First-principles data

Ho3ScBe4Si4 [P-3m1] | DFT (r2SCAN) | volume 16.6 Å³ per atom
Cr3Mn10Si5 [I4mm] | DFT (r2SCAN) | volume 12.8 Å³ per atom
Y2ThPt [Pnma] | DFT (r2SCAN) | volume 28.9 Å³ per atom
RbKAgSeCl [P63mc] | r2SCAN+rVV10 | volume 29.7 Å³ per atom
NaCl-type BaO | DFT-LDA | volume 20.1 Å³ per atom
Ca4Al2Si2O11 [C2] | DFT (r2SCAN) | volume 10.8 Å³ per atom
Ti2TaNbC4 [P63mc] | DFT (r2SCAN) | volume 10.8 Å³ per atom
AlV2O5 [Cmcm] | r2SCAN+rVV10 | volume 10.5 Å³ per atom
SrCd2Sb2 [P-3m1] | r2SCAN+rVV10 | volume 30.2 Å³ per atom [experiment: volume 30.04 Å³/atom (diffraction)]
Ba2LaIn4B4N4 [P3m1] | DFT (r2SCAN) | volume 21.4 Å³ per atom
Cd14GeSe16 [Cm] | r2SCAN+rVV10 | volume 28.1 Å³ per atom
Sc5ZrN4 [P2/m] | r2SCAN+rVV10 | volume 14.2 Å³ per atom
BaLa4Y3Sb3Te5 [P4/mmm] | r2SCAN+rVV10 | volume 33.3 Å³ per atom
PrAlO3 [I4/mcm] | DFT (r2SCAN) | volume 10.7 Å³ per atom [experiment: PrAlO3 (R-3c): volume 10.78 Å³/atom (diffraction)]
PdPt4 [R-3m] | DFT (r2SCAN) | volume 15.2 Å³ per atom
Sn2(BF4)F3 [C2/m], no spin | r2SCAN+rVV10 | volume 15.1 Å³ per atom [experiment: Sn2(BF4)F3 (P21/c): volume 16.80 Å³/atom (diffraction)]
SrFeSi [P4/nmm], no spin | DFT (r2SCAN) | volume 23.9 Å³ per atom
Zr3Cu3Zn14 [Im-3] | DFT (r2SCAN) | volume 15.2 Å³ per atom
BaTm2Te4 [Pnma] | r2SCAN+rVV10 | volume 34.3 Å³ per atom [experiment: volume 34.16 Å³/atom (diffraction)]
β-NaFeO2-type CdGeN2 | r2SCAN+rVV10 | volume 13.1 Å³ per atom
orthorhombic inverse perovskite Ca3GeO [Pnma] | hybrid DFT (HSE06) | volume 21.0 Å³ per atom [experiment: volume 21.12 Å³/atom (diffraction)]
RbKNaGaCl6 [P21] | DFT (r2SCAN) | volume 27.4 Å³ per atom
pyrite-type OsTe2 | r2SCAN+rVV10 | volume 22.1 Å³ per atom [experiment: volume 21.81 Å³/atom (diffraction)]
V2W [P-3m1] | DFT (r2SCAN) | volume 14.2 Å³ per atom
BeNiF6 [R-3] | r2SCAN+rVV10 | volume 9.0 Å³ per atom
Ta5S2 [I4/mmm] | optB88-vdW | volume 17.4 Å³ per atom
Cu2ZnSiSe2S2 [P-4c2] | r2SCANh | volume 19.4 Å³ per atom
Sc2GeS4 [Pnma] | DFT (r2SCAN) | volume 21.2 Å³ per atom
Ca6La6BiGa17O6S36 [P1] | hybrid DFT (HSE06) | volume 22.4 Å³ per atom
B1 MgS | HSEsol | volume 17.2 Å³ per atom [experiment: volume 17.61 Å³/atom (diffraction)]
Sc13Zr3N16 [I4/mmm], no spin | DFT (r2SCAN) | volume 11.5 Å³ per atom
Be4Te3Se [I-42m] | r2SCAN+rVV10 | volume 21.0 Å³ per atom